ErCuW2O8 (P2/c, no. 13) by hybrid DFT (HSE06) (remark: 4f levels left out) → calculated VBM–CBM gap 2.06 eV
In8W(PF6)7F6 (P-1, no. 2) by DFT (r2SCAN) → volumetric mass density 3.79 g cm⁻³, decomposition energy (negative if stable) 61 meV per atom, E_coh per atom 4.07 eV atom⁻¹
CaHf4N6 (Cmcm, no. 63) by hybrid DFT (HSE06) → ΔEf -1.70 eV atom⁻¹
MoSn2 (P6222, no. 180) by DFT (r2SCAN) → volumetric mass density 8.86 g cm⁻³, decomposition energy (negative if stable) 61 meV per atom, E_coh per atom 3.99 eV atom⁻¹, total density of states (TDOS) at EF 0.40 per eV per atom
KTc3As2 (C2/m, no. 12) by DFT (r2SCAN) → volumetric mass density 6.69 g cm⁻³, decomposition energy (negative if stable) -6 meV per atom, E_coh per atom 4.57 eV atom⁻¹, total density of states (TDOS) at EF 0.45 per eV per atom
C6H7NBrCl (Pca21) by r²SCAN+rVV10 → cell volume per atom 11.2 Å³ per atom [measured: volume = 11.94 Å³/atom (200 K, diffraction)]
1T'-TaTe2 (C2/m, no. 12), orbitals: Ta Te by r²SCAN+D4 → depth of the highest occupied state below the vacuum level in an isolated layer 4.85 eV, ΔE_vac across an isolated layer 0.00 eV, calculated bandgap difference ΔEg (isolated layer minus bulk crystal) 0.00 eV, 2D magnetization M2D of a freestanding layer 0 μB per nm², layer exfoliation energy 21.9 meV Å⁻²
Cu3POSe3 (Cm, no. 8) by an optimally tuned hybrid (PBE-based, with a spin-orbit correction) → min. direct gap minus Eg (optimally tuned hybrid DFT) 0.36 eV
Ba3ZnO4 (R-3c, no. 167) by DFT (r2SCAN) → ΔEf -2.51 eV atom⁻¹
Hf3GeC2 (P63/mmc, no. 194) by DFT (r2SCAN) → volumetric mass density 11.87 g cm⁻³, decomposition energy (negative if stable) -8 meV per atom, E_coh per atom 7.35 eV atom⁻¹, total density of states (TDOS) at EF 0.25 per eV per atom
TlSnTe2 (P-3m1), (0001) surface by r²SCAN+rVV10 → work function Φ 3.84 eV
CuMnGaS3 (C2221, no. 20) by hybrid DFT (HSE06) → calculated VBM–CBM gap 2.63 eV
YCuTe2 (P3m1, no. 156) by PBEsol with ACBN0's U's → mean ACBN0 U_p of the most electronegative anion 2.4 eV
SrMg3In2 (C2/m) by r²SCAN+rVV10 → total magnetic moment per atom 0.00 μB per atom
Cu16Al32F (I-42m, no. 121), no spin by DFT (r2SCAN) → cell volume per atom 14.3 Å³ per atom
Mg3CdZn12Te16 (I-4m2, no. 119) by HSEsol → calculated band gap including spin-orbit coupling 1.97 eV, volumetric mass density 5.35 g cm⁻³, decomposition energy (negative if stable) 10 meV per atom
alpha-LiMgP by the study of doping limits (r²SCAN, against HSE06's band edges) → n-type dopability limit below the conduction-band minimum (CBM) -0.18 eV, p-type Fermi level limit above Ev 0.43 eV
InHf6N3 (P21/m) by DFT (PBEsol) → ΔEf -1.19 eV atom⁻¹
Ni2AsTe2 (P63/mmc, no. 194) by r²SCAN+rVV10 → G 15 GPa, Young's modulus E 40 GPa
Li2ThTe3 (C2/m, no. 12), (001) surface by r²SCAN+rVV10 → electron affinity (semilocal DFT) 3.10 eV, ionization potential (semilocal DFT) 4.75 eV
t-ZrO2 by r²SCAN, at 300 K with vibrations → phonon-corrected volume V at 300 K from the r2SCAN meta-GGA 11.45 Å³ per atom [measured: volume = 11.13 Å³/atom (diffraction)]
Sc11GaAl12N24 (Pm), (13-1) surface by DFT (r2SCAN) → E_surf 1.75 J m-2
ThAl3 (P63/mmc, no. 194), (10-11) surface by DFT (r2SCAN) → E_surf 1.32 J m-2
NbIrGe (Pnma) by DFT (r2SCAN) → ΔEf -0.59 eV atom⁻¹
LiBaAs (P-6m2) by r²SCAN+rVV10 → calculated VBM–CBM gap 0.95 eV
LuTa3O9 (Pnma, no. 62) by DFT (r2SCAN) → G 109 GPa, Young's modulus E 272 GPa
Hf3In4 (P4/mbm, no. 127) by DFT (PBEsol) → cell volume per atom 22.6 Å³ per atom
Sc3ZnGa2 (Cmcm, no. 63) by DFT (r2SCAN) → bulk modulus 81 GPa
Nd5AgTe4 (Immm, no. 71) by r²SCAN+rVV10 (remark: 4f moments left out) → total magnetic moment per atom 0.00 μB per atom
DyTl (Pm-3m, no. 221), (321) surface by DFT (r2SCAN) → E_surf 0.90 J m-2
α-cristobalite GeO2 (P41212, no. 92), vanadium replacing Ge by the study of a defect in HSE06 (with r²SCAN's lattice and size correction) → HSE06 donor ionization energy 2.47 eV, EA − E_VBM of the defect (HSE06) 4.78 eV, deepest defect transition level measured from the nearer of the VBM and CBM (HSE06) 2.47 eV
α-GeTe (R3m) by r²SCAN+rVV10 → cell volume per atom 27.2 Å³ per atom [measured: GeTe (Fm-3m): volume = 26.81 Å³/atom (diffraction)]